Q: What does LDA give for BaO6SrZr2 [Amm2] (remark: doubtful: it includes the strain energy of another functional's geometry)?
A: The heat of formation is -3.7 eV per atom.

Q: What does SevenNet-0 (machine-learned potential) give for BaO9Sr2Ti3 [P-3m1]?
A: The heat of formation is -3.2 eV per atom.

Task: estimate the LDA result for Mo5Nb2Ti [Cm] (remark: doubtful: it includes the strain energy of another functional's geometry).
Answer: heat of formation -0.1 eV per atom

Task: estimate the r²SCAN+rVV10 result for S7SeSn2W2 [Pm] (remark: doubtful: it includes the strain energy of another functional's geometry).
Answer: heat of formation -0.4 eV per atom

Experimentally, Ir2Th (Fd-3m) has a formation enthalpy of -234 kJ/mol (high-temperature direct synthesis calorimetry).
Q: What does r2SCAN give for Ir2Th [Fd-3m]?
A: The heat of formation is -0.9 eV per atom.

Task: estimate the PET-OMAD-S (machine-learned potential) result for N8Sc3V3 [P-6].
Answer: heat of formation -1.1 eV per atom

Task: estimate the PBE result for GaAl6BP8 [P-42m].
Answer: heat of formation -0.5 eV per atom

Task: estimate the LAK result for NbY [Pm-3m].
Answer: heat of formation 0.7 eV per atom